[strained cells' levels (r2SCAN, without spin-orbit coupling)] TlSe-type TlInS2 (I4/mcm), temperature: 600, bands: hse06, carriers: holes, doping: 19: DP constant for holes = 4.0 eV
[r2SCAN+DMFT at 600 K with U = 4 eV and a fixed double counting, paramagnetic, from the conductivity under 0.5 eV] CoGa2 (P4/mmm, tetragonal), u: 4.0, double counting: fixed, kelvin: 600, wavelength: 555: ħω_p (DMFT, σ(ω) integrated from 0 to 0.5 eV) = 5.46 eV
[G0W0@r2SCAN (with r2SCAN's spin-orbit coupling added)] Lu2TiO5 (Cmcm): computed lowest direct energy gap at the G0W0 level including spin–orbit interaction = 5.32 eV, computed ΔE_g (direct minus fundamental, SOC-corrected G0W0) = 0.06 eV
[r2SCAN+rVV10] SrSn4Te5 (I4, tetragonal): bulk modulus B = 37 GPa
[r2SCAN+rVV10] Ir4Bi3Sb2S3 (R3, rhombohedral): net spin moment = 0.0 μB/atom
[r2SCAN, of the electrons alone, at long wavelengths] TiGeO4 (Pmn21): optical birefringence = 0.246, n = 2.319
[r2SCAN+rVV10] GeAsTe3 (R3m, rhombohedral): shear modulus G = 13 GPa, E-modulus = 35 GPa
[r2SCAN+U] Sr2PbO4-type Mn2GeO4: computed smallest direct gap = 1.50 eV
[r2SCAN meta-GGA] Li2MgHfNb2W3O18 (P3, trigonal) (remark: without LO-TO splitting): top zone-centre optical mode = 979 1/cm
[Meep, on r2SCAN with the gap of HSE06] Na2GdYSe4 (R-3m, rhombohedral), gap: HSE06, wavelength: 193, period: 100, width: 30, height: 150: extinction ratio of the wire grid at 193 nm = 33.1 dB, transmittance of the wire-grid polariser at a wavelength of 193 nm = 25 %
[HSE06 hybrid DFT] MgGa2Te2Se2 (C2, monoclinic): computed energy band gap = 2.4 eV
[DFT (PBEsol)] VSi2 (I4/mmm): volume per atom = 12 Å³ per atom; vs measured: VSi2 (P6422): volume 12.82 Å³/atom (diffraction)
[r2SCAN meta-GGA] LiMn3Ge2Te6(111) surface (C2/m, monoclinic): workfunction = 4.6 eV
[HSE06 hybrid DFT] MnPd3O8 (R-3m): computed energy band gap = 3.2 eV
[r2SCAN, for the best-conducting or the mean polarisation] Ba3LaV2Mo2O12 (Pn-3m), wavelength: 555, thickness: 200 (remark: above a zero of ε1 at 0.49 eV that is too damped to count): lowest plasmon energy ħω_p (highest-conductivity or averaged polarization) = 1.99 eV
[HSE06 hybrid DFT] Li2BiAuO4 (I4/mcm, tetragonal): net spin moment = 0.0 μB/atom
[r2SCAN meta-GGA] GeO2 (Pbcn): volume per atom = 9 Å³ per atom; vs measured: GeO2 (P42/mnm): volume 9.23 Å³/atom (diffraction)
[r2SCAN, harmonic] Co3Mn10N13 (C2/m, monoclinic): frequency of the lowest-lying optic mode at the Brillouin-zone centre (r²SCAN, imaginary taken as negative) = 86 1/cm, r2SCAN wavenumber of the highest optical mode at Γ excluding the non-analytical term = 493 1/cm, lowest wavenumber of the cell-doubling phonons calculated with r2SCAN (negative if imaginary) = 45 1/cm, largest imaginary phonon frequency (r2SCAN, given as negative, 0 if none) = 0 1/cm, max. phonon freq. (r2SCAN) = 539 1/cm, average phonon frequency ⟨ω⟩ calculated with r2SCAN = 322 1/cm
[rev-vdW-DF2] LiPt2Ag2 (R-3m, rhombohedral): net spin moment = 0.0 μB/atom
[r2SCAN meta-GGA] ordered In1.75Al0.25O3 (I4_1/acd, tetragonal): volume per atom = 13 Å³ per atom
[HSE06 hybrid DFT] TlTaO3F2 (Cc, monoclinic): computed smallest direct gap = 2.91 eV, density ρ = 8.19 g cm⁻³, E_compound − E_competing phases = 115 meV per atom
[HSE06 hybrid DFT] YIrH6 (F-43m, cubic): computed smallest direct gap = 4.81 eV
[AMSET (on r2SCAN's bands)] TlInAl2As4 (I-4), wavelength: 630, thickness: 600, diameter: 10, bias: 0.5, gap: HSE06, bands: semilocal: electron mobility in the photodiode = 2154.0 cm2/V·s, mobility μ_p of holes in the photodiode material = 98.1 cm2/V·s
[Boltzmann equation in the hybrid HSE06] Cs2Zn3Te4 (Ibam, orthorhombic), temperature: 300: HSE06-BTE ⟨κ_l⟩ at 300 K = 0.56 W/mK, lowest directional lattice thermal conductivity at 300 K from the Boltzmann transport equation with HSE06 = 0.35 W/mK, anisotropy factor κ_lat(max)/κ_lat(min) at T = 300 K from the BTE with the HSE06 hybrid functional = 2.03, mean frequency-normalised phonon linewidth at 300 K from HSE06 Boltzmann transport = 3.22 %, coherence (tunnelling) conductivity normalised to total κ_L at 300 K (HSE06 + BTE) = 20.55 %